How well do first-principles methods describe Cs2MgCl4 (Pnma)?

Volume
- calculated, r2SCAN: 34.97 Å³/atom
- calculated, r2SCAN+rVV10: 33.24 Å³/atom
- experiment: 34.72 Å³/atom (diffraction)